With rigid-ion Morse (force field), we obtain for Ti2ZrBa3O9 (P4mm) (biaxial ε_∥ = -2.4%, (001) plane) (remark: doubtful) a volume of 13.2 Å³/atom. With PBE, we obtain for Ti3N2O3 (Cmc2_1) (biaxial ε_∥ = +0.8%, (001) plane) a volume of 11.8 Å³/atom. With PET-OMat-S (machine-learned potential), we obtain for Cu5AgSb2 (Amm2) (biaxial ε_∥ = +2%, (001) plane) a volume of 15.9 Å³/atom. Calculations on tin dioxide (P4_2/nmc) with CHGNet 0.3.0 (machine-learned potential) yield a volume of 11.9 Å³/atom. When SnO2 (P42/mnm) is measured, the volume is 11.91 Å³/atom (diffraction). Calculations on TaVN2 (P-6) (+1.5% uniaxial strain along [1-100]) with SevenNet-0 (machine-learned potential) yield a volume of 10.6 Å³/atom. Calculations on GeSi7 (C2/m) with r2SCAN yield a volume of 20.4 Å³/atom. With PET-OMat-S (machine-learned potential), we obtain for Na5Cl4Br (I4/mmm) a volume of 24.1 Å³/atom. Calculations on PtNi (R-3m) with MEAM (force field) yield a volume of 13.2 Å³/atom. Calculations on AgYTe2 (P-42_1m) with PBEsol yield a volume of 28.2 Å³/atom. Calculations on beryllium (P6_3/mmc) with revPBE yield a volume of 8.2 Å³/atom. In the lab, it shows a volume of 8.11 Å³/atom (diffraction). Calculations on Al4Cu15 (P4/mmm) (biaxial ε_∥ = -2%, (001) plane) with PBE yield a volume of 12.6 Å³/atom. With PBE, we obtain for TaNbN2 (P-6m2) (biaxial ε_∥ = -1.5%, (0001) plane) a volume of 10.5 Å³/atom. With r2SCAN, we obtain for CuAu-ordered GaInSb2 (P-4m2) a volume of 32.0 Å³/atom. Calculations on IrCo (P4/nmm) (P4/nmm chemical order, 17% hetero-pairs) with PET-OMat-S (machine-learned potential) yield a volume of 12.8 Å³/atom. Calculations on silica (P6_322) (biaxial ε_∥ = -0.75%, (11-20) plane) with Tersoff (force field) yield a volume of 16.3 Å³/atom. Measurements on unstrained SiO2 (P3121) find a volume of 12.62 Å³/atom (diffraction). Calculations on InAu (R-3m) with PBE (remark: doubtful: it relaxed to a cell whose proportions differ from the given one's by over 8%) yield a volume of 22.2 Å³/atom. With PBE, we obtain for Mn2Co2N (Cmmm) a volume of 10.5 Å³/atom. Calculations on MoLaKO4 (P4/nmm) with PBEsol yield a volume of 14.5 Å³/atom. With PBEsol, we obtain for GaIn3O6 (R3) (biaxial ε_∥ = -0.8%, (10-10) plane) a volume of 11.8 Å³/atom. With WC, we obtain for SnSiO4 (I4_1/amd) a volume of 10.9 Å³/atom. Calculations on SnSi3O8 (Cmmm) (Cmmm order) with SevenNet-l3i5 (machine-learned potential) yield a volume of 9.1 Å³/atom. With PBE+D3(BJ), we obtain for MoW3S8 (Pmm2) a volume of 17.4 Å³/atom. With PBEsol, we obtain for Hg2CdTe3 (C2) (ε_[100] = -0.75%, uniaxial) a volume of 30.0 Å³/atom. With PBEsol+D3(BJ), we obtain for Li6NCl3 (I4/m) a volume of 14.3 Å³/atom.